Within r²SCAN, Zr2PTe2 (space group R-3m) is found to have a volume of 26 Å³/atom.
Within GGA-PBE, BaMgTe₂ (space group R3̄m) is found to have a volume of 35 Å³/atom.
Fe₅O₈ (space group C2/m) was studied in r²SCAN, where its volume equals 11 Å³/atom.
ZnSc2S4 (space group Fd-3m) was studied in HSE, where its volume equals 21 Å³/atom.
NbBO4 (space group I41/amd) was studied in HSE, where its volume equals 9 Å³/atom. Measurements on it find a volume of 8.81 Å³/atom (diffraction).
TcMn₆Ir₆ (space group I4/mmm) was studied in r²SCAN, where its volume equals 14 Å³/atom.
SrYMnFeO₆ (space group P1̄) was studied in r2SCAN+U, where its volume equals 11 Å³/atom.
Within r2SCAN+rVV10, CoAuSe₂Br₄ (space group C2/c) is found to have a volume of 26 Å³/atom.
VGa (space group Pmma) was studied in r²SCAN, where its volume equals 14 Å³/atom.
Within HSE, CaZrSe2 (space group P63/mmc) is found to have a volume of 22 Å³/atom.
Cs₄BiCl (space group I4₁/a) was studied in GGA-PBE, where its volume equals 63 Å³/atom.
Within r2SCAN+rVV10, GdMgPtPb (space group F4̄3m) is found to have a volume of 21 Å³/atom.